DFT-r2SCAN gives L12 Fe3Ga (#221) a density of states within about 0.4 eV of the Fermi level of 0.453 states/eV per atom, a spin polarisation near the Fermi level of -44.12 % and a largest spin moment on one atom of 2.594 μB. Experimentally, Fe3Ga (Fm-3m) has an ordered moment of 2.5 μB (for Fe).
DFT-PBEsol gives As2 P1 Sb3 Sc6 (#12) a density of states within about 0.4 eV of the Fermi level of 0.249 states/eV per atom, a shear modulus (Hill average) of 45.72 GPa, a Young's modulus (Hill average) of 116.0 GPa, a Poisson's ratio (Hill average) of 0.269, a longitudinal speed of sound in a polycrystal of 5.268 km/s and a transverse speed of sound in a polycrystal of 2.963 km/s.
DFT-HSE06 gives Co1 Ga1 Hf1 Ni1 (#44) (remark: doubtful: the cells may be in different spin or electronic states, so their differences needn't come from the stated change) a density of states within about 0.4 eV of the Fermi level of 0.608 states/eV per atom.
DFT-HSE06 predicts that Co1 Mn2 Pt9 (#164) (remark: not the ground state) has a density of states within about 0.4 eV of the Fermi level of 0.560 states/eV per atom, a spin polarisation near the Fermi level of -1.54 % and a largest spin moment on one atom of 4.338 μB.
DFT-PBEsol gives hcp Ti a density of states within about 0.4 eV of the Fermi level of 1.294 states/eV per atom, a shear modulus (Hill average) of 45.26 GPa, a Young's modulus (Hill average) of 120.5 GPa, an elastic constant C11 of 179.9 GPa, an elastic constant C12 of 93.00 GPa and an elastic constant C13 of 82.30 GPa. Experimentally, it has a shear modulus of 43 GPa (α hcp), a Young's modulus of 116 GPa (α, hcp, annealed), a C11 of 162.4 GPa (single crystal, 300 K), a C12 of 92 GPa (hcp, single crystal, 298 K) and a C13 of 69 GPa (hcp, single crystal, 298 K).
DFT-PBEsol gives La6 O2 Pb3 (#139) a density of states within about 0.4 eV of the Fermi level of 0.578 states/eV per atom, a shear modulus (Hill average) of 29.49 GPa, a Young's modulus (Hill average) of 76.26 GPa, an elastic constant C11 of 95.02 GPa, an elastic constant C12 of 50.07 GPa and an elastic constant C13 of 37.15 GPa.
DFT-r2SCAN predicts that Pb3GeO8 (P-4m2) has a density of states within about 0.4 eV of the Fermi level of 0.092 states/eV per atom.
SOGGA gives Al2 C4 Mo3 V3 (#164) a density of states within about 0.4 eV of the Fermi level of 0.666 states/eV per atom.
optB86b-vdW gives N2 Zn3 (#12) a density of states within about 0.4 eV of the Fermi level of 0.034 states/eV per atom.
DFT-PBEsol gives Nb10 Pb1 Sn1 (#12) (uniaxial [100] strain of -2.25%, laterally clamped) a density of states within about 0.4 eV of the Fermi level of 0.819 states/eV per atom, an energy relative to the unstrained cell of 6.872 meV/atom and a uniaxial stress, positive in tension of -5.636 GPa.
optB88-vdW gives C6 Nb3 Ta2 W1 (#156) a density of states within about 0.4 eV of the Fermi level of 0.382 states/eV per atom.
DFT-HSE06 gives Ag1 Au1 Ni8 (#10) (remark: doubtful: the cell isn't fully relaxed) a density of states within about 0.4 eV of the Fermi level of 0.347 states/eV per atom, a spin polarisation near the Fermi level of -41.21 %, a largest spin moment on one atom of 1.009 μB and an energy of mixing from Ni4Ag and Ni4Au in the R-3m structure of -12.88 meV/atom.
vdW-DF2 predicts that Cu3 Sb1 Se4 (#121) has a density of states within about 0.4 eV of the Fermi level of 0.601 states/eV per atom.
DFT-PBEsol predicts that Al1 Cu1 Hf1 Ni1 (#44) has a density of states within about 0.4 eV of the Fermi level of 0.457 states/eV per atom and a highest zone-centre vibration of the computed cell of 291.3 cm⁻¹.
SOGGA predicts that Ti2CoAl3 (P4/mmm) has a density of states within about 0.4 eV of the Fermi level of 0.759 states/eV per atom.
r2SCAN+D4 gives Au2 Cu1 Sb1 Se4 (#121) a density of states within about 0.4 eV of the Fermi level of 0.439 states/eV per atom.
DFT-PBEsol gives Mn2Ge (I4/mmm) a density of states within about 0.4 eV of the Fermi level of 0.988 states/eV per atom, a spin polarisation near the Fermi level of 18.42 % and a largest spin moment on one atom of 2.334 μB.
r2SCAN+rVV10 predicts that Cu1 Nb6 Ni2 Pt3 (#12) has a density of states within about 0.4 eV of the Fermi level of 0.647 states/eV per atom and an energy of mixing from Nb2PtNi and Nb2PtCu in the P4/mmm structure of -1.746 meV/atom.
r2SCAN+D3(BJ) gives Mo3 S4 Te4 Ti1 (#156) a density of states within about 0.4 eV of the Fermi level of 0.329 states/eV per atom.
DFT-HSE06 predicts that Cl6 Co1 Cs2 (#225) (remark: doubtful: the run may have ended in a false, metastable or unconverged electronic or spin state) has a density of states within about 0.4 eV of the Fermi level of 0.657 states/eV per atom, a spin polarisation near the Fermi level of -72.00 % and a largest spin moment on one atom of 0.145 μB.
PBEsol+SOC gives Co2 Rh1 Ti1 (#123) a density of states within about 0.4 eV of the Fermi level of 1.327 states/eV per atom.
DFT-r2SCAN gives Ge2 Ni3 Pt1 (#99) a density of states within about 0.4 eV of the Fermi level of 0.269 states/eV per atom.
DFT-PBEsol predicts that WGe2 (I4/mmm) has a density of states within about 0.4 eV of the Fermi level of 0.272 states/eV per atom.
TASK gives S1 Se2 Te3 Zn6 (#5) a density of states within about 0.4 eV of the Fermi level of 0.122 states/eV per atom.
DFT-r2SCAN predicts that Al2 Pb1 Pt1 Sr1 (#42) has a density of states within about 0.4 eV of the Fermi level of 0.320 states/eV per atom.
BLYP gives ordered Ba0.75Ca0.25AgSn (#5) a density of states within about 0.4 eV of the Fermi level of 0.356 states/eV per atom.
DFT (LDA) gives ordered Mg0.75Zn0.25ZrRh (#107) a density of states within about 0.4 eV of the Fermi level of 0.635 states/eV per atom.
BEEF-vdW gives Cu2 Ta3 Ti1 V2 (#25) a density of states within about 0.4 eV of the Fermi level of 1.177 states/eV per atom, a spin polarisation near the Fermi level of 4.91 %, a largest spin moment on one atom of 0.386 μB and an energy of mixing from Ti2VCu and Ta2VCu in the P42/mmc structure of -11.64 meV/atom.
r2SCAN+rVV10 predicts that Ni1 Pt1 Sc1 Zn1 (#22) has a density of states within about 0.4 eV of the Fermi level of 0.390 states/eV per atom.
DFT-HSE06 gives Bi1 In2 Ni2 Sb1 (#115) a density of states within about 0.4 eV of the Fermi level of 0.349 states/eV per atom, a highest zone-centre vibration of the computed cell of 176.4 cm⁻¹ and an energy of mixing from InNiSb and InNiBi in the F-43m structure of 3.310 meV/atom.
OFR2 gives Ca2N2S (C2/c) a density of states within about 0.4 eV of the Fermi level of 0.525 states/eV per atom.
DFT (LDA) gives Mg6IrRh2Cu3 (C2/m) (at 3 GPa) a density of states within about 0.4 eV of the Fermi level of 0.331 states/eV per atom.